DFT results

Task: estimate the DFT (PBEsol) result for PdNiP [P-62m] (at the lattice parameters of PdNiAs) (remark: without LO-TO splitting).
Answer: highest phonon wavenumber at q = 0 (without LO–TO splitting) 295 cm⁻¹

Task: estimate the DFT (PBEsol) result for ordered Sn0.25Ge0.75Se2 [P-4] (remark: without LO-TO splitting).
Answer: highest phonon wavenumber at q = 0 (without LO–TO splitting) 304 cm⁻¹

Q: What does HSE06 hybrid DFT give for ScPdCuZn [F-43m] (remark: without LO-TO splitting)?
A: The highest phonon wavenumber at q = 0 (without LO–TO splitting) is 237 cm⁻¹.

Task: estimate the SevenNet-0 (machine-learned potential) result for Fe2PbO4 [Fd-3m] (remark: not the ground state; without LO-TO splitting).
Answer: highest phonon wavenumber at q = 0 (without LO–TO splitting) 530 cm⁻¹

Task: estimate the HSE06 hybrid DFT result for ordered Ga0.25Al0.75As0.5P0.25Sb0.25 [Pm] ((001) biaxial strain, ε_∥ = +1%, ε_⊥ = 0) (remark: without LO-TO splitting).
Answer: highest phonon wavenumber at q = 0 (without LO–TO splitting) 406 cm⁻¹

Task: estimate the DFT (PBEsol) result for Ca3NF3 [Pm-3m] (remark: without LO-TO splitting).
Answer: highest phonon wavenumber at q = 0 (without LO–TO splitting) 367 cm⁻¹

Q: What does r2SCAN meta-GGA give for NbRh5 [Cmmm] (remark: without LO-TO splitting)?
A: The highest phonon wavenumber at q = 0 (without LO–TO splitting) is 251 cm⁻¹.

Task: estimate the r2SCAN meta-GGA result for FrK3I4 [Cmmm] (remark: without LO-TO splitting).
Answer: highest phonon wavenumber at q = 0 (without LO–TO splitting) 118 cm⁻¹

Task: estimate the r2SCAN meta-GGA result for Sc2Zn [Cmcm] (remark: without LO-TO splitting).
Answer: highest phonon wavenumber at q = 0 (without LO–TO splitting) 270 cm⁻¹

Q: What does HSE06 hybrid DFT give for Pt5Tl [Cmmm] (remark: without LO-TO splitting)?
A: The highest phonon wavenumber at q = 0 (without LO–TO splitting) is 175 cm⁻¹.

Q: What does PET-OMAD-S (machine-learned potential) give for delafossite silver aluminate [R-3m] (3 GPa) (remark: without LO-TO splitting)?
A: The highest phonon wavenumber at q = 0 (without LO–TO splitting) is 699 cm⁻¹.
In the lab, AgAlO2 (3-layer polytype, R-3m) at ambient pressure shows a highest zone-centre phonon of 711 cm⁻¹ (powder, Raman).

Q: What does BLYP give for TaNi2Al [Fm-3m] (remark: without LO-TO splitting)?
A: The highest phonon wavenumber at q = 0 (without LO–TO splitting) is 257 cm⁻¹.

Q: What does HSE06 hybrid DFT give for LaCoAs [I41md] (at the lattice parameters of LaRhAs) (remark: without LO-TO splitting)?
A: The highest phonon wavenumber at q = 0 (without LO–TO splitting) is 243 cm⁻¹.

Q: What does PET-OMat-S+D3(BJ) (machine-learned potential) give for P2S [P21/m] (remark: without LO-TO splitting)?
A: The highest phonon wavenumber at q = 0 (without LO–TO splitting) is 494 cm⁻¹.

Q: What does DFT (PBEsol) give for ordered Al0.5In0.5P0.25As0.25Sb0.5 [Cm] ([100] axis strained uniaxially by -1.5%) (remark: without LO-TO splitting)?
A: The highest phonon wavenumber at q = 0 (without LO–TO splitting) is 355 cm⁻¹.

Q: What does r2SCAN meta-GGA give for MnCo2Sn [Fm-3m] (+3.38% shear strain between [110] and [001]) (remark: without LO-TO splitting)?
A: The highest phonon wavenumber at q = 0 (without LO–TO splitting) is 265 cm⁻¹.